Computed values

When CsRbPb2Br6 (space group P4/mmm) is calculated with PBE+D3(BJ) (remark: doubtful: it includes the strain energy of another functional's geometry), the heat of formation is -1.47 eV atom⁻¹. When Zn₃SiO₅ (space group P4/nmm) is calculated with PBE0@PBE, the calculated Eg (direct) is 4.185 eV. When α-quartz SiO₂ is calculated with r²SCAN, the volume per atom is 12.6 A^3/atom. As measured, SiO2 (P3221) has a volume of 12.56 Å³/atom (298 K, diffraction). When TaNbN₂ (space group Pmm2) (Pmm2 order with 33% unlike pairs) is calculated with PET-MAD-S 1.6 (machine-learned potential), the heat of formation is -1.36 eV atom⁻¹. We ran GGA-PBEsol on Na₄CuPdF₈ (space group P1̄) and found that its volume per atom is 12.8 A^3/atom. When Co₂Ni₃Si₁₀ (space group I4/mmm) (-4.5% biaxial strain in the (001) plane, other dimensions held) is calculated with r²SCAN, the density of electronic states g(E) within roughly 0.4 eV on either side of the Fermi level is 0.139 states/eV per atom, the energy difference ΔE with respect to the unstrained lattice is 74.70 meV/atom and the mean in-plane stress σ∥ (positive = tensile) is -23.51 GPa. We ran rigid-ion Morse (force field) on SrCaO₂ (space group P4/mmm) and found that its energy difference ΔE with respect to the P6̄m2 phase is -74.48 meV/atom. We ran PBE+D3(BJ) on w-BN (space group P6₃mc) (+1.5% biaxial strain in the (0001) plane, other dimensions held) (remark: without LO-TO splitting) and found that its highest phonon wavenumber at q = 0 (without LO–TO splitting) is 1102 cm-1. Experimentally, unstrained BN (hexagonal layered (h-BN), P63/mmc) has a highest zone-centre phonon of 1365 cm⁻¹ (powder, Raman spectroscopy). When BiSb3SeTe5 (space group R3m) (+2.25% shear strain between [100] and [010]) is calculated with PBE+D3(BJ), the mean NN distance is 2.997 angstrom, the shortest Bi–neighbor distance in the first coordination shell is 2.883 angstrom and the distance from bismuth to the furthest atom in its first coordination sphere is 3.221 angstrom. We ran DFT-LDA on Cu2SeTe (space group P-6m2) (-0.8% uniaxial strain along [0001]) and found that its wavenumber of the lowest-lying optical phonon at the Brillouin zone centre (negative if imaginary) is 95.54 cm-1. We ran r²SCAN on Si₇C (space group P4̄3m) (remark: doubtful) and found that its density of electronic states g(E) within roughly 0.2 eV on either side of the Fermi level is 0.028 states/eV per atom. We ran rev-vdW-DF2 on L10 CoNi and found that its calculated bandgap energy is 0.00 eV.